Calculated properties

With HSE06, we obtain for Ag2SiAs2 in I-42d a computed lowest direct bandgap of 0.55 eV and a computed band gap in the presence of spin-orbit coupling of 0.54 eV.
Calculations on K3BSe3 in P63/m with HSE06 yield a computed lowest direct bandgap of 2.99 eV, a crystallographic density Dx of 2.54 g/cm3 and an energy relative to competing phases of 33 meV/atom.
With HSE06, we obtain for neodymium sesquitelluride in Pnma (remark: 4f levels left out) a computed lowest direct bandgap of 0.37 eV. In experiments on Nd2Te3 (Th3P4 type, I-43d), the band gap is 0.6 eV.
Calculations on Zn4GeO6 in R3 with HSE06 yield a computed lowest direct bandgap of 3.02 eV and a crystallographic density Dx of 4.98 g/cm3.
With HSE06, we obtain for hafnium tungstate in Pma2 a computed lowest direct bandgap of 1.92 eV.
Calculations on BeSiB2S6 in C2 with HSE06 yield a computed lowest direct bandgap of 3.05 eV.
With HSE06, we obtain for TlAgHg2As2Se6 in I-42m a computed lowest direct bandgap of 1.80 eV and a computed band gap in the presence of spin-orbit coupling of 1.53 eV.
Calculations on Y3SbTe6 in C2/m with HSE06 yield a computed lowest direct bandgap of 1.75 eV and a computed band gap in the presence of spin-orbit coupling of 1.44 eV.
Calculations on Ti3Ru2O11 in P-1 with r²SCAN yield a computed lowest direct bandgap of 0.41 eV.
Calculations on bismuth(III) sulfide in Pnma with HSE06+D3 yield a computed lowest direct bandgap of 1.92 eV, a computed band gap in the presence of spin-orbit coupling of 1.38 eV, a crystallographic density Dx of 7.23 g/cm3 and an energy relative to competing phases of -90 meV/atom. When it is measured, the band gap is 1.3 eV (direct) and the density is 6.8081 g/cm³ (bismuthinite, stibnite type, 299 K, X-ray diffraction). When Bi2S3 (Pnma) is measured, the smallest direct gap is 1.7 eV (electrodeposited film).
Calculations on Sr2WO5 in P212121 with r2SCAN+U yield a computed lowest direct bandgap of 3.64 eV. When Sr2WO5 (Pna21) is measured, the band gap is 4.0 eV (powder, UV-vis diffuse reflectance).
With HSE06, we obtain for Ba2Pb2ZrO6 in R-3 a computed lowest direct bandgap of 3.56 eV and a computed band gap in the presence of spin-orbit coupling of 3.09 eV.
With HSE06, we obtain for KMoOCl2F3 in P-1 a computed lowest direct bandgap of 3.13 eV.
Calculations on Na2Pt in Pn-3m with HSE06 yield a computed lowest direct bandgap of 1.69 eV and a computed band gap in the presence of spin-orbit coupling of 1.29 eV.
With r2SCANh, we obtain for GeRe2O6 in P-31m a computed lowest direct bandgap of 1.13 eV, a computed band gap in the presence of spin-orbit coupling of 0.82 eV, a crystallographic density Dx of 10.27 g/cm3 and an energy relative to competing phases of 55 meV/atom.
Calculations on BeB2S4 in P42/m with HSE06 yield a computed lowest direct bandgap of 3.73 eV.
With HSE06, we obtain for MgZnGe2As4 in I-4 a computed lowest direct bandgap of 1.22 eV.
With r²SCAN, we obtain for ScGa2RhO6 in R-3m a computed lowest direct bandgap of 2.14 eV.
With HSE06, we obtain for TlCuCdS2 in I-4m2 a computed lowest direct bandgap of 1.76 eV and a computed band gap in the presence of spin-orbit coupling of 1.58 eV.
With HSE06, we obtain for Ca2Mg2(CN2)N2 in R-3m a computed lowest direct bandgap of 4.23 eV, a crystallographic density Dx of 2.68 g/cm3 and an energy relative to competing phases of 12 meV/atom.
With HSE06, we obtain for SbS2 in P21/c a computed lowest direct bandgap of 1.45 eV.
Calculations on Mg2Hf2(CN2)3N2 in R-3m with HSE06 yield a computed lowest direct bandgap of 4.16 eV.
With HSE06, we obtain for Sr3SnS4 in I-43m a computed lowest direct bandgap of 1.58 eV.
With HSE06, we obtain for LiCu5HfWTe8 in Imm2 a computed lowest direct bandgap of 1.32 eV and a crystallographic density Dx of 6.25 g/cm3.
With HSE06, we obtain for ZnGa2SnAs4 in I-42m a computed lowest direct bandgap of 0.95 eV and a computed band gap in the presence of spin-orbit coupling of 0.83 eV.
With PBEsol, we obtain for Ba3Al4O9 in P-31c a computed lowest direct bandgap of 3.33 eV.
Calculations on BeAl2SiO6 in I41/amd with HSE06 yield a computed lowest direct bandgap of 7.85 eV.
With HSE06, we obtain for barium zirconium silicate in P-6c2 a computed lowest direct bandgap of 6.58 eV.
With r2SCAN+U, we obtain for MnPd2F6 in C2/m a computed lowest direct bandgap of 1.44 eV.
Calculations on NiAs-type MgTe in P63/mmc with HSE06 yield a computed lowest direct bandgap of 2.82 eV. In the lab, MgTe (F-43m) shows a band gap of 3.6 eV.
With HSE06, we obtain for Ba8PtHf7O24 in P-3m1 a computed lowest direct bandgap of 4.43 eV and a computed band gap in the presence of spin-orbit coupling of 4.36 eV.
Calculations on AlSi8As in Pmn21 with HSE06 yield a computed lowest direct bandgap of 1.28 eV and a computed band gap in the presence of spin-orbit coupling of 1.19 eV.